DFT results

GAM run on CsKCd2Cl4Br2 [I4/mmm] finished: bulk modulus = 27 GPa
DFT-HSE06 run on Ga4NAs3 [Cm] finished: energy of formation = -0.29 eV per atom
PET-OMat-S (machine-learned potential) run on LaNiGe2 [R-3m] finished: energy of formation = -0.69 eV per atom
DFT-r2SCAN run on Rb2LaBiTe4 [P2/m] (remark: without LO-TO splitting) finished: top optical phonon = 139 cm⁻¹
DFT (LDA) run on CrB-type tantalum monoboride, +0.75% uniaxial strain along [001] finished: density of states within about 0.2 eV of the Fermi level = 0.212 states/eV per atom, mean Fermi velocity = 6.470 10⁵ m/s
DFT-PBEsol run on ScInW2N6 [Pm], -3% biaxial strain in the (100) plane, other dimensions held finished: lowest optical phonon at the zone centre (negative if imaginary) = 43.55 cm⁻¹
DFT (LDA) run on Mg2AsN3 [Cmc21] finished: hole mass (harmonic mean over directions) = 1.259 m_e
DFT-r2SCAN run on MgZnGe [F-43m] finished: lowest optical phonon at the zone centre (negative if imaginary) = 175.9 cm⁻¹, electrons' mean free path at 300 K = 16.03 nm
DFT (LDA) run on Mn2Fe7 [P-31m] (remark: not the ground state; doubtful: it includes the strain energy of another functional's geometry) finished: energy of formation = -0.08 eV per atom
DFT-r2SCAN run on TiPdB [P-3m1] finished: volume = 12.1 Å³ per atom
DFT-PBEsol run on Tl2HSBr [P21/m], +1% uniaxial strain along [100] finished: static permittivity = 30.7
PET-OMAD-S (machine-learned potential) run on TaW4 [R-3m] finished: volume = 16.0 Å³ per atom
rev-vdW-DF2 run on PbZn3Te4 [P-43m] finished: energy of formation = -0.28 eV per atom
N12 run on lead hafnium oxide [C2/m] finished: volume = 14.9 Å³ per atom [lab value: PbHfO3 (Pbam): volume 13.97 Å³/atom (diffraction)]
DFT-PBEsol run on CaYSn2 [P4/mmm] finished: bulk modulus = 54 GPa
DFT-r2SCAN run on Rb2InBiIBr5 [P1] finished: mean electron mass = 0.34 electron masses